Calculated properties

orthorhombic MnZnO2 [Pmc2_1]
functional: PET-OMat-S (machine-learned potential)
volume per atom: 13.3 Å³ per atom

orthorhombic SnZn2Se3 [Immm]
functional: DFT-LDA
volume per atom: 20.8 Å³ per atom

rhombohedral LiNaClBr [R3m], ε_biax = +3% in the (0001) plane
functional: DFT (PBEsol)
volume per atom: 21.7 Å³ per atom

orthorhombic CsO3Cl [Pnma]
functional: r2SCAN meta-GGA
volume per atom: 21.9 Å³ per atom
experiment: CsO3Cl (R3m): volume 19.67 Å³/atom (298 K, diffraction)

Ga5N2As3 [Imm2], at 12 GPa
functional: r2SCAN meta-GGA
volume per atom: 15.8 Å³ per atom

orthorhombic GaTa [Cmmm], -1.5% strain applied along the [010] axis
functional: MACE-MPA-0 (machine-learned potential)
volume per atom: 16.8 Å³ per atom

D022 vanadium trialuminide [I4/mmm]
functional: DFT-LDA
volume per atom: 14.0 Å³ per atom

monoclinic ZrTaNb4N6 [C2/m], ε_biax = +1% in the (100) plane
functional: DFT (PBEsol)
volume per atom: 10.8 Å³ per atom

tetragonal MgPb2TeO6 [P4/mmm], P4/mmm atomic arrangement with 67% mixed pairs
functional: DFT (PBE)
volume per atom: 13.4 Å³ per atom
experiment: MgPb2TeO6 (Fm-3m): volume 12.72 Å³/atom (diffraction)

HfWO4 [P21/c], -0.5% uniaxial strain along [010]
functional: DFT-LDA
volume per atom: 11.6 Å³ per atom

Re3O4 [R-3m], at 3 GPa
functional: DFT (PBEsol)
volume per atom: 10.2 Å³ per atom

calcite-type sodium nitrate, ε_biax = +0.75% in the (0001) plane
functional: PBE+D3(BJ)
volume per atom: 12.6 Å³ per atom
experiment: unstrained NaNO3 (R-3c): volume 12.28 Å³/atom (diffraction)